First-principles data

## GeSnBr2I2 in R3m
HSEsol results
calculated minimum vertical band gap: 2.373 eV

## CuPt-ordered Ga2PAs in R3m, +1.5% biaxial strain in the (0001) plane
DFT-PBE results
strain perpendicular to the (0001) plane: -0.610 %

## Mg2Zn3O5 in R3m
rigid-ion Morse (force field) results
volume per atom: 11.8 Å^3/atom

## Ba2Si in Fm-3m, +1.5% biaxial strain in the (001) plane
DFT-PBEsol results
volume per atom: 41.0 Å^3/atom

## Nb2V2CN3 in Imm2, #44, ε_[001] = -1.5%, uniaxial
DFT-PBEsol results
electronic density of states near the Fermi level (within about 0.2 eV): 0.488 states/eV per atom
strain-induced change in total energy: 3.249 meV atom⁻¹
σ (uniaxial, tension positive): -6.914 GPa

## B2 CoGa in Pm-3m, #221
DFT-PBEsol results
E_f: -0.34 eV per atom
expt.: formation enthalpy -71 kJ/mol (B2)

## LaTiNO2 in Pmma, #51
DFT (r2SCAN) results
average electron effective mass: 0.50 mₑ

## ordered Al0.5Ga0.5BN2 in Amm2, #38
GW (G0W0@PBEsol) results
calculated bandgap: 4.43 eV

## ordered CdS0.125Se0.5Te0.375 in P3m1, #156
Stillinger-Weber (force field) results
bulk elastic modulus: 49 GPa

## NaAsS2 in R-3m, at 4.5 GPa
MACE-MPA-0 (machine-learned potential) results
bulk elastic modulus: 69 GPa

## 4H-SiC in P63mc
DFT-PBEsol results
volume per atom: 10.4 Å^3/atom
expt.: SiC (R3m): volume 10.36 Å³/atom (diffraction)

## Au4VO4 in I-42m, #121
DFT-PBE results
electronic density of states near the Fermi level (within about 0.2 eV): 0.356 states/eV per atom

## ordered SnS1.5Se0.5 in P3m1, #156
rev-vdW-DF2 results
mass per unit volume: 5.017 g/cm3
mean nearest-neighbor separation: 2.686 angstrom
a-axis lattice constant: 3.692 angstrom
lattice parameter c: 11.57 angstrom
Sn-site bond length averaged over the 6 nearest neighbours: 2.698 angstrom

## TiSn2S3Se3, 2D sheet, uniaxial strain εxx = -1%, x ∥ shortest lattice vector
DFT (r2SCAN) results
mean nearest-neighbor separation: 2.524 angstrom
distance between the outermost atomic planes: 2.961 angstrom
min. S–1NN distance: 2.387 angstrom
longest S–neighbour distance in the first coordination sphere: 2.630 angstrom
lateral strain ε_lat (in-plane): 0.327 %

## Ag2La2Si3O10 in I4/mmm, #139, lattice parameters set to Na2La2Si3O10 values
DFT-PBEsol results
average electron effective mass: 0.54 mₑ

## ordered BiSbS0.5Te2.5 in Pm, #6, ε_[100] = +3%, uniaxial
PBE+D3(BJ) results
a-axis lattice constant: 7.609 angstrom
lattice parameter b: 4.231 angstrom
lattice parameter c: 10.16 angstrom
mass per unit volume: 7.016 g/cm3
mean nearest-neighbor separation: 2.958 angstrom
min. Bi–1NN distance: 2.775 angstrom

## B1 NbC
DFT-PBE results
mass per unit volume: 7.713 g/cm3
mean nearest-neighbor separation: 2.244 angstrom
a-axis lattice constant: 4.487 angstrom
Nb-site bond length averaged over the 6 nearest neighbours: 2.244 angstrom
expt.: density 7.85 g/cm³ (NaCl type, X-ray density), a = 4.47 Å (fcc, 298 K)

## InAuP2O6 in C2, #5
PBE+D3(BJ) results
remark: doubtful
directionally averaged hole effective mass (harmonic mean): 1.651 mₑ

## MnCoNi2 in Pmmm, #47
DFT-PBEsol results
electronic density of states near the Fermi level (within about 0.4 eV): 1.275 states/eV per atom
largest single-site spin moment (m_max): 2.854 μB

## Sr2LaTaO6 in Pmm2, #25, at p = 2 GPa
DFT (r2SCAN) results
volume per atom: 16.8 Å^3/atom

## ordered Ge0.125Si0.875C in Pm, #6
DFT-PBEsol results
remark: doubtful
average electron effective mass: 0.32 mₑ

## Ge2C in I-4m2, #119
DFT-PBE results
remark: doubtful
electronic density of states near the Fermi level (within about 0.2 eV): 0.045 states/eV per atom

## NiCuAl in I4mm, #107
DFT (r2SCAN) results
remark: doubtful: it includes the strain energy of another functional's geometry
E_f: -0.36 eV per atom

## ordered Hf0.25Ti0.75O2 in P2/m, #10
hybrid DFT (HSE06) results
calculated bandgap: 3.51 eV

## ordered ScIn0.5Ga0.5O3 in R3, #146, +2% (11-20) biaxial strain, out-of-plane dimension fixed
MACE-MPA-0 (machine-learned potential) results
strain-induced change in total energy: 10.28 meV atom⁻¹
average in-plane stress (σxx + σyy)/2 (tensile > 0): 6.688 GPa

## H2CoSeO5 in C2/c, #15, -2% (001) biaxial strain
PET-OMat-S (machine-learned potential) results
strain-induced change in total energy: 3.343 meV atom⁻¹
average in-plane stress (σxx + σyy)/2 (tensile > 0): -2.474 GPa

## YInSc2O6 in R32, #155
PET-OMat-S (machine-learned potential) results
volume per atom: 12.8 Å^3/atom

## BaYMn2O5 in P4/mmm, #123
BLYP results
remark: not the ground state
magnetization M: 0.86 Bohr magnetons per atom
expt.: BaYMn2O5 (P4/nmm): saturation moment per atom 0.1056 μB (powder, magnetization)

## ReSTe in R3m
DFT (LDA) results
lowest optical-branch frequency at the BZ center (negative for an imaginary mode): 106.0 cm^-1

## ordered InSe0.125S0.125Te0.75 in Cmm2, #35, ε_[010] = -1.5%, uniaxial
PET-OMat-S (machine-learned potential) results
volume per atom: 32.2 Å^3/atom

## Ge2ZrSnO6 in R3m, #160, +2% (10-10) biaxial strain
DFT-PBEsol results
volume per atom: 14.2 Å^3/atom

## Mo3TaS8 in P-6m2
DFT-PBE results
remark: doubtful
electronic density of states near the Fermi level (within about 0.4 eV): 0.172 states/eV per atom